Simulation summary

r²SCAN+D3(BJ) predicts that AlB7P8 (space group P-6m2) has an average volume per atom of 17 A^3/atom. PET-MAD-S 1.6 (machine-learned potential) predicts that tetragonal aluminum indium gallium antimonide AlInGa2Sb4 (space group P-4m2) (-0.5% biaxial strain parallel to (100)) has an average volume per atom of 30 A^3/atom. RPBE gives trigonal tin germanide SnGe3 (space group P-3m1) (+0.8% biaxial strain parallel to (0001)) an average volume per atom of 28 A^3/atom. MACE-MPA-0 (machine-learned potential) gives tetragonal strontium zirconium titanium oxide Sr2ZrTiO6 (space group I4/m) an average volume per atom of 13 A^3/atom. MACE-MPA-0+D3(BJ) (machine-learned potential) gives rhombohedral scandium gallium aluminum oxide Sc2GaAlO6 (space group R3) an average volume per atom of 10 A^3/atom. DFT (PBEsol) gives CdZn5S6 (space group P3m1) (at 1 GPa) an average volume per atom of 20 A^3/atom. CHGNet 0.3.0 (machine-learned potential) predicts that matlockite-type BaFI has an average volume per atom of 31 A^3/atom. Measurements on it find a volume of 28.74 Å³/atom (diffraction). DFT (PBE) gives rhombohedral manganese sulfide MnS (space group R-3m) (-2.25% biaxial strain parallel to (0001)) an average volume per atom of 16 A^3/atom. When unstrained MnS (F-43m) is measured, the volume is 21.95 Å³/atom (diffraction). PBEsol+U predicts that cubic scandium nickel phosphide ScNiP (space group F-43m) has an average volume per atom of 14 A^3/atom. MS2 gives Be2GaN2Cl (space group P-6m2) an average volume per atom of 10 A^3/atom. DFT (PBEsol) gives rhombohedral yttrium scandium aluminum nitride Y2Sc3Al2N7 (space group R3m) (+0.5% biaxial strain parallel to (0001)) an average volume per atom of 11 A^3/atom. PET-MAD-S 1.6 (machine-learned potential) gives monoclinic iridium platinum silicide IrPt3Si4 (space group Pm) an average volume per atom of 15 A^3/atom. DFT (PBEsol) predicts that monoclinic lead zirconium titanium oxide Pb3ZrTi2O9 (space group Cm) (+0.5% biaxial strain parallel to (001)) has an average volume per atom of 13 A^3/atom. DFT-LDA predicts that monoclinic manganese chloride MnCl2 (space group C2/m) (-1.2% biaxial strain parallel to (001)) has an average volume per atom of 20 A^3/atom. DFT (PBE) predicts that rhombohedral cobalt platinum silicide Co3PtSi4 (space group R3) (+1% [0001] uniaxial strain) has an average volume per atom of 12 A^3/atom. PET-OMat-S (machine-learned potential) predicts that rhombohedral Zn5STe4 (space group R3m) has an average volume per atom of 28 A^3/atom.